First-principles data

[MACE-MPA-0 (machine-learned potential)] cubic Mn3AlC [#221], ε_[110] = -0.8%, uniaxial: volume = 11.2 Å^3/atom
[LDA] TaN [P63/mmc], on the lattice of TcN: computed energy gap = 0.00 eV [experiment: unstrained TaN (ε, hexagonal, P-62m): band gap = 0 eV (a metal, no gap)]
[MACE-MPA-0 (machine-learned potential)] tetragonal PaCl4 (protactinium tetrachloride) [#141]: volume = 27.7 Å^3/atom [experiment: volume = 26.25 Å³/atom (diffraction)]
[vdW-DF-cx] HfO2 [P42/nmc]: volume = 11.0 Å^3/atom [experiment: HfO2 (P21/c): volume = 11.53 Å³/atom (diffraction)]
[r2SCAN+rVV10] monoclinic ordered GeS0.25Se0.75 [#6], ε_[010] = +0.5%, uniaxial: computed minimum direct band gap = 1.210 eV
[GGA-PBE] MgZn2Te3 [P3m1], at 2 GPa: volume = 29.7 Å^3/atom
[GGA-PBE] monoclinic WMoGeSi3 [#8], +2% (001) biaxial strain: computed energy gap = 0.00 eV
[GGA-PBEsol] trigonal MnNbBi2 [#164]: computed energy gap = 0.00 eV
[r2SCAN+rVV10] orthorhombic TiMo3S4Se4 [#25] (remark: doubtful: the average over energy may be far from the value at the Fermi level itself, and can even change the other way): DOS within ~0.4 eV of EF = 0.293 states/eV per atom
[GGA-PBE] orthorhombic NaTlZn2F6 [#25]: Debye temperature from elastic wave velocities = 311.8 K
[GGA-PBE] orthorhombic BaSrTi2O6 (BST50) [#38]: maximum distance from Sr to its first-shell neighbors = 3.037 Å
[GGA-PBEsol] MnPd2 [Pnma], +0.5% uniaxial strain along [001]: volume = 14.2 Å^3/atom